Simulation summary

Calculations on K2Mn2CrS4 (Ibam) with r2SCAN+rVV10 yield a magnetic moment of 0.00 μB per atom.

With r2SCAN+rVV10, we obtain for TlAu3Se2 (P21/m) a density of 10.18 g/cm³, an energy above competing phases of 66 meV/atom and a cohesive energy of 3.35 eV/atom.

With r2SCAN+rVV10, we obtain for Cr2SbAsO6 (R3) a magnetic moment of 0.00 μB per atom.

Calculations on Zn3WN4 (Pmn21) with DFT (PBE) yield a calculated least direct gap of 2.64 eV.

With DFT (PBE), we obtain for SrMn2P2 (P-3m1) a volume of 19.8 Å³ per atom.

Calculations on LiLaO2 (P4/nmm) with DFT (r2SCAN) yield a volume of 13.1 Å³ per atom.

Calculations on RbBiS2 (R-3m) with r2SCAN+rVV10 yield a density of 5.25 g/cm³ and a cohesive energy of 3.32 eV/atom.

With DFT (r2SCAN), we obtain for Mn2CoNiGe2 (Pmc2_1) a magnetic moment of 1.42 μB per atom.

With DFT (r2SCAN), we obtain for Sc4MgH6 (I4/mmm) (remark: the crystal is unstable) an energy to give off H2 of 2.20 eV per molecule.

Calculations on PdBi (Cmc2_1) with DFT (r2SCAN) yield a formation energy of -0.26 eV per atom.

In experiments on LiFeW2O8 (C2/c), the ordered moment is 4.2 μB (for Fe, give or take 0.1, the amplitude of a nearly circular cycloid, at 5 K, by neutron diffraction, on a powder). With r2SCAN+U, we obtain for LiFeW2O8 (C2/c) a largest atomic moment of 4.01 μB, a magnetisation of 0.00 T and a lead of parallel spins over the best other order of -9 meV per magnetic atom.

Measurements on MoCl3 (C2/m) find a volume of 22.22 Å³/atom (diffraction). With HSE06+D3, we obtain for α-MoCl3 (C2/m) a volume of 22.9 Å³ per atom.

Calculations on NaOH (Pnma) with r2SCAN+rVV10 yield a magnetic moment of 0.00 μB per atom.

With G0W0 from r2SCAN, before the exciton, we obtain for AcAlF6 (R-3m) a calculated band gap by G0W0, before the exciton of 12.13 eV.

Calculations on Pb2LaF7 (Imm2) with hybrid DFT (HSE06) yield a volume of 15.5 Å³ per atom.

With r2SCAN+rVV10, we obtain for Rb3AgO2 (Ibam) a formation energy of -1.00 eV per atom.